Calculated properties

* In2GaAl3Sb6 (C222): r2SCAN a-axis length 6.295 Å, cell length b 18.88 Å, c-axis lattice parameter 6.288 Å, ρ_calc 4.937 g/cm3, mean distance to the closest neighbouring atom 2.699 Å
* CuPS3 (P42/mnm), +1.2% uniaxial deformation along [001]: r2SCAN a-axis length 5.285 Å, c-axis lattice parameter 15.08 Å, ρ_calc 3.008 g/cm3, mean distance to the closest neighbouring atom 2.096 Å, shortest S nearest-neighbour distance 2.023 Å, longest S bond length in the first coordination shell 2.287 Å; vs experimental value: unstrained CuPS3 (P42/mnm): a = 5.256, c = 15.066 Å (X-ray diffraction)
* Ag3Hg2In3Te8 (P-4): r2SCAN a-axis length 6.531 Å, c-axis lattice parameter 12.91 Å, ρ_calc 6.300 g/cm3, mean distance to the closest neighbouring atom 2.805 Å
* MgSnBr6 (R-3): r2SCAN a-axis length 6.649 Å, c-axis lattice parameter 18.10 Å, ρ_calc 4.474 g/cm3, mean distance to the closest neighbouring atom 2.649 Å, shortest Sn nearest-neighbour distance 2.642 Å, longest Sn bond length in the first coordination shell 2.642 Å
* FeIr5 (Cmmm): r2SCAN a-axis length 3.835 Å, cell length b 11.45 Å, c-axis lattice parameter 3.813 Å, ρ_calc 20.17 g/cm3, mean distance to the closest neighbouring atom 2.683 Å, shortest Fe nearest-neighbour distance 2.676 Å
* V4Nb (R-3m), at a pressure of 12 GPa: r2SCAN a-axis length 4.214 Å, c-axis lattice parameter 13.10 Å, ρ_calc 7.334 g/cm3, mean distance to the closest neighbouring atom 2.541 Å, average distance from the Nb site to its 8 nearest neighbors 2.614 Å
* titanium nitride (R3m): r2SCAN a-axis length 2.944 Å, c-axis lattice parameter 15.34 Å, ρ_calc 5.354 g/cm3, mean distance to the closest neighbouring atom 2.092 Å; vs experimental value: TiN (face-centred cubic, Fm-3m): density = 5.43 g/cm³
* vanadium diselenide (R3m): r2SCAN+D3(BJ) a-axis length 3.330 Å, c-axis lattice parameter 19.02 Å, ρ_calc 5.699 g/cm3, mean distance to the closest neighbouring atom 2.487 Å, shortest V nearest-neighbour distance 2.486 Å, longest V bond length in the first coordination shell 2.490 Å
* AgGa2Al5 (Fmmm): PBEsol a-axis length 8.023 Å, cell length b 8.060 Å, c-axis lattice parameter 8.141 Å, ρ_calc 4.822 g/cm3, mean distance to the closest neighbouring atom 2.843 Å
* NaN3 (R-3m), started as R-3m: r2SCAN a-axis length 3.587 Å, c-axis lattice parameter 15.27 Å, ρ_calc 1.903 g/cm3, mean distance to the closest neighbouring atom 1.505 Å, shortest Na–X distance (X any atom) 2.481 Å; vs experimental value: a = 3.64, c = 15.2 Å (F5_1 type), density = 1.8 g/cm³
* zinc monoarsenide (Pbca), -0.8% uniaxial deformation along [010]: r2SCAN a-axis length 5.692 Å, cell length b 7.183 Å, c-axis lattice parameter 7.571 Å, ρ_calc 6.021 g/cm3, mean distance to the closest neighbouring atom 2.442 Å, shortest As nearest-neighbour distance 2.425 Å; vs experimental value: ZnAs (Pbca): a = 5.677, b = 7.28, c = 7.559 Å (X-ray diffraction, on the paper's own axes)
* HgZn2CdSSe3 (Cm): HSE06 a-axis length 13.76 Å, cell length b 4.116 Å, c-axis lattice parameter 7.204 Å, ρ_calc 5.888 g/cm3, mean distance to the closest neighbouring atom 2.472 Å, lattice parameter β (conventional cell) 99.83 degrees
* AuAg5 (P-62m): r2SCAN a-axis length 5.013 Å, c-axis lattice parameter 4.783 Å, ρ_calc 11.74 g/cm3, mean distance to the closest neighbouring atom 2.891 Å
* MgGa2Se3Te (P1): r2SCAN a-axis length 5.836 Å, cell length b 5.946 Å, c-axis lattice parameter 6.823 Å, ρ_calc 4.578 g/cm3, mean distance to the closest neighbouring atom 2.476 Å, Se–neighbour distance averaged over the 3 closest atoms 2.485 Å
* CdZn3SeTe3 (Amm2), -0.5% biaxial strain parallel to (010): r2SCAN a-axis length 4.309 Å, cell length b 8.664 Å, c-axis lattice parameter 12.19 Å, ρ_calc 5.622 g/cm3, mean distance to the closest neighbouring atom 2.575 Å, shortest Cd nearest-neighbour distance 2.656 Å
* magnesium molybdate (Cmcm): r2SCAN+rVV10 a-axis length 5.729 Å, cell length b 8.548 Å, c-axis lattice parameter 6.289 Å, ρ_calc 3.974 g/cm3, mean distance to the closest neighbouring atom 1.810 Å, shortest Mo–X distance (X any atom) 1.733 Å
* zincblende beryllium selenide (F-43m): r2SCAN a-axis length 5.167 Å, ρ_calc 4.236 g/cm3, mean distance to the closest neighbouring atom 2.237 Å, shortest Se nearest-neighbour distance 2.237 Å, longest Se bond length in the first coordination shell 2.237 Å; vs experimental value: a = 5.148 Å (zinc blende, 298 K), density = 4.315 g/cm³ (sphalerite)
* SrHOCl (P63mc): r2SCAN a-axis length 4.153 Å, c-axis lattice parameter 9.941 Å, ρ_calc 3.133 g/cm3, mean distance to the closest neighbouring atom 1.809 Å
* ZnHgIn2F10 (P-1): PBEsol a-axis length 5.192 Å, cell length b 5.802 Å, c-axis lattice parameter 7.746 Å, ρ_calc 5.507 g/cm3, mean distance to the closest neighbouring atom 2.043 Å
* Rb2Cd2F4BrCl (I4mm), at a pressure of 2 GPa: PBEsol a-axis length 6.243 Å, c-axis lattice parameter 10.69 Å, ρ_calc 4.678 g/cm3, mean distance to the closest neighbouring atom 2.404 Å, shortest F nearest-neighbour distance 2.220 Å, longest F bond length in the first coordination shell 2.228 Å
* tetragonal SiS2 (I-42d), +1.6% biaxial strain in the (001) plane: r2SCAN a-axis length 5.633 Å, c-axis lattice parameter 8.551 Å, ρ_calc 2.257 g/cm3, mean distance to the closest neighbouring atom 2.137 Å, shortest S nearest-neighbour distance 2.137 Å, longest S bond length in the first coordination shell 2.137 Å; vs experimental value: unstrained SiS2 (I-42d): a = 5.42, c = 8.718 Å (diffraction); unstrained SiS2 (orthorhombic, Ibam): density = 2.04 g/cm³
* HgGeF6 (R-3): r2SCAN a-axis length 5.107 Å, c-axis lattice parameter 14.24 Å, ρ_calc 5.998 g/cm3, mean distance to the closest neighbouring atom 1.867 Å
* BaIn2Te4 (P4/nbm): r2SCAN a-axis length 8.681 Å, c-axis lattice parameter 7.191 Å, ρ_calc 5.376 g/cm3, mean distance to the closest neighbouring atom 2.938 Å
* HgCdSTe (P3m1): r2SCAN a-axis length 4.398 Å, c-axis lattice parameter 7.237 Å, ρ_calc 6.474 g/cm3, mean distance to the closest neighbouring atom 2.636 Å, Hg–neighbour distance averaged over the 4 closest atoms 2.733 Å
* wurtzite zinc sulfide (P63mc), +0.75% uniaxial deformation along [1-100]: r2SCAN a-axis length 3.824 Å, c-axis lattice parameter 6.233 Å, ρ_calc 4.121 g/cm3, mean distance to the closest neighbouring atom 2.335 Å, shortest Zn nearest-neighbour distance 2.335 Å, longest Zn bond length in the first coordination shell 2.338 Å; vs experimental value: unstrained ZnS (hexagonal, P63mc): a = 3.822, c = 6.259 Å; unstrained ZnS (wurtzite 2H, P63mc): density = 4.09 g/cm³ (X-ray density)
* Sc4GeSe2S (P2/m): r2SCAN a-axis length 6.613 Å, cell length b 3.821 Å, c-axis lattice parameter 6.690 Å, ρ_calc 4.606 g/cm3, mean distance to the closest neighbouring atom 2.674 Å, lattice parameter β (conventional cell) 109.3 degrees
* Ba2AuP (Fm-3m), +0.75% biaxial strain parallel to (111): r2SCAN a-axis length 7.905 Å, ρ_calc 6.760 g/cm3, mean distance to the closest neighbouring atom 3.390 Å, shortest Ba nearest-neighbour distance 3.389 Å, longest Ba bond length in the first coordination shell 3.434 Å, strain perpendicular to the (111) plane -0.624 %
* β-boron oxide (Cmc21): r2SCAN a-axis length 7.809 Å, cell length b 4.618 Å, c-axis lattice parameter 4.132 Å, ρ_calc 3.103 g/cm3, mean distance to the closest neighbouring atom 1.424 Å; vs experimental value: a = 7.804 Å (powder X-ray diffraction, on the paper's own axes), density = 3.11 g/cm³ (B2O3-II)
* hexagonal lanthanum oxide, -3% uniaxial deformation along [11-20]: r2SCAN a-axis length 3.966 Å, c-axis lattice parameter 6.181 Å, ρ_calc 6.598 g/cm3, mean distance to the closest neighbouring atom 2.419 Å, shortest La nearest-neighbour distance 2.358 Å, longest La bond length in the first coordination shell 2.855 Å; vs experimental value: unstrained La2O3 (P-3m1): a = 3.938, c = 6.136 Å (298 K), density = 6.51 g/cm³ (approximate)
* In5PAs2Sb2 (Imm2): r2SCAN a-axis length 4.417 Å, cell length b 22.06 Å, c-axis lattice parameter 6.245 Å, ρ_calc 5.449 g/cm3, mean distance to the closest neighbouring atom 2.651 Å, shortest In nearest-neighbour distance 2.573 Å
* Cs2KOI (P4/mmm): HSE06 a-axis length 5.963 Å, c-axis lattice parameter 5.326 Å, ρ_calc 3.927 g/cm3, mean distance to the closest neighbouring atom 3.057 Å
* CsMgP (P4/nmm): r2SCAN a-axis length 4.513 Å, c-axis lattice parameter 8.620 Å, ρ_calc 3.560 g/cm3, mean distance to the closest neighbouring atom 2.960 Å